crystal & space group & method & formation energy [eV/atom] & experiment \\
\hline
tetragonal zirconium trialuminide & No. 123 & DFT (PBEsol) & -0.17 & Al3Zr (D023 tetragonal (tI16), I4/mmm): formation enthalpy -206.4 kJ/mol (298 K, solution calorimetry in liquid Al) \\
tetragonal GaCa5 & No. 123 & DFT (PBEsol) & -0.15 & - \\
monoclinic AuP2 & No. 14 & PET-MAD-S 1.6 (machine-learned potential) & -0.07 & - \\
orthorhombic ordered CaAuAs0.25P0.75 & No. 42 & AM05 & -0.87 & - \\
hexagonal Rb6ICl5 & No. 189 & DFT (PBEsol) & -1.90 & - \\
hexagonal GaCuHf & No. 187 & DFT (PBEsol) & -0.44 & - \\
Sr2CdSe3 & Immm & r2SCAN meta-GGA & -1.76 & - \\
monoclinic ordered BiSbSe0.5S0.5Te2 & No. 10 & r2SCAN+D3(BJ) & -0.27 & - \\
rhombohedral potassium hexafluoroiridate(V) & No. 166 & HSE06 hybrid DFT & -2.02 & - \\
tetragonal Al2GeTe & No. 122 & DFT (PBEsol) & -0.15 & - \\
SrLaPt2P2 & P-3m1 & r2SCAN meta-GGA & -1.42 & - \\
tetragonal Pt2Zr & No. 139 & MS-B86bl & -1.01 & - \\